formula & symmetry & theory & remark & v$_L$ (polycrystal) [km s⁻¹] & polycrystalline transverse sound velocity [km s⁻¹] & Debye temperature from elastic wave velocities [K] & experiment \\
\hline
In2GaAl3P3N3 & Cm & SevenNet-0 (machine-learned potential) & - & 5.397 & 2.647 & 343.4 & - \\
Sr$_3$Zr$_2$RuO$_9$ & P-3m1, no. 164 & PBEsol & - & 7.111 & 3.902 & 547.0 & - \\
zincblende gallium monophosphide & - & LDA & - & 6.240 & 3.647 & 445.7 & longitudinal speed of sound 6.32 km/s (298 K), transverse speed of sound 3.75 km/s, Debye temperature 445 K (zincblende) \\
Al$_4$AsP$_3$ & P-43m, no. 215 & PET-OMAD-S (machine-learned potential) & - & 6.978 & 3.858 & 463.6 & - \\
L12 Ni$_3$Pd & - & MACE-MPA-0 (machine-learned potential) & - & 5.676 & 3.026 & 438.1 & - \\
zinc-blende GaAs & F-43m & CHGNet 0.3.0 (machine-learned potential) & - & 2.133 & 1.175 & 135.7 & longitudinal speed of sound 5.15 km/s (acoustic velocity for backward Brillouin scattering), transverse speed of sound 3.35 km/s (300 K), Debye temperature 360 K (effective value at 300 K) \\
SnSiGeO$_6$ & P1, no. 1 & r2SCAN & - & 3.848 & 2.228 & 302.9 & - \\
Sc$_3$InGa$_2$N$_6$ & R3, no. 146 & PBE & - & 6.730 & 3.437 & 478.2 & - \\
Ga5AlSbAs5 & P2 & MACE-MPA-0+D3(BJ) (machine-learned potential) & - & 4.702 & 2.529 & 292.8 & - \\
bcc elemental antimony & - & PET-OMat-S (machine-learned potential) & - & 3.379 & 1.526 & 170.2 & Sb (R-3m): longitudinal speed of sound 3.14 km/s (298 K), transverse speed of sound 1800 m/s (295 K), Debye temperature 220 K (compiled low-temperature limit) \\
zinc-blende HgSe & F-43m & PET-OMat-S (machine-learned potential) & - & 2.801 & 1.399 & 149.1 & Debye temperature 151 K (from elastic constants, 10 MHz pulse-echo elastic constants) \\
magnesium monoxide & Fm-3m, no. 225 & MACE-MPA-0 (machine-learned potential) & - & 9.299 & 5.739 & 885.6 & longitudinal speed of sound 9.661 km/s, transverse speed of sound 6.039 km/s (rock salt, 293 K, Hill average of single-crystal constants, resonance), Debye temperature 950 K (cubic, single crystal) \\
zincblende cadmium(II) telluride & F-43m, no. 216 & PBEsol & - & 3.203 & 1.546 & 159.3 & longitudinal speed of sound 3.35 km/s (zincblende), transverse speed of sound 1.7 km/s (zincblende, 300 K), Debye temperature 160 K (cubic) \\
Sc$_4$AlInN$_6$ & C2/m, no. 12 & PBEsol & - & 8.835 & 5.269 & 782.2 & - \\
Sn$_5$GeC$_6$ & P31m, no. 157 & LDA & - & 6.605 & 4.047 & 545.1 & - \\
Al$_4$PSb$_2$As & Pmm2, no. 25 & PET-OMAD-S (machine-learned potential) & - & 5.254 & 2.932 & 331.7 & - \\
diamond cubic elemental silicon & - & PBEsol & - & 8.697 & 5.140 & 623.3 & longitudinal speed of sound 8600 m/s, or 8.6 km/s, transverse speed of sound 5.84 km/s (approximate, anisotropic), Debye temperature 625 K (diamond type) \\
CoCuAl & P3m1, no. 156 & PBE & - & 5.600 & 2.881 & 414.0 & - \\
In$_2$GaAlSbAs$_3$ & Pmm2, no. 25 & PET-OMat-S (machine-learned potential) & - & 4.219 & 2.385 & 260.0 & - \\
cubic double perovskite caesium silver indium bromide & - & MACE-MPA-0 (machine-learned potential) & doubtful: the cell is unstable against strain in DFT & 2.709 & 1.410 & 142.9 & - \\
InGa3AlAs5 & Imm2 & PBEsol & - & 4.812 & 2.736 & 314.8 & - \\
GaAl$_3$Sb$_3$As & Amm2, no. 38 & PET-OMat-S (machine-learned potential) & - & 4.587 & 2.628 & 284.2 & - \\
Al$_3$GaSbAs$_3$ & R3m, no. 160 & PET-OMat-S (machine-learned potential) & - & 5.123 & 2.970 & 334.8 & - \\
In2AlGaSb4 & I-4 & PBEsol & - & 3.900 & 2.166 & 227.2 & - \\